Calculated properties

tetragonal ZrVN₂ (space group P4/mmm, no. 123); PBE; mean density of states in a window of roughly ±0.2 eV centred on EF: 0.718 states/eV per atom; ⟨vF⟩: 3.993 10⁵ m/s; spin polarisation in the vicinity of the Fermi level: 41.09 %; largest on-site spin moment: 0.996 Bohr magnetons
h-ScN (space group P6₃/mmc, no. 194); PBEsol (remark: doubtful); one-third of the trace of the high-frequency dielectric tensor: 8.307; mean long-wavelength refractive index: 2.882 [measured: ScN (Fm-3m): electronic permittivity 8.3 (film, spectroscopic ellipsometry), refractive index 2.46]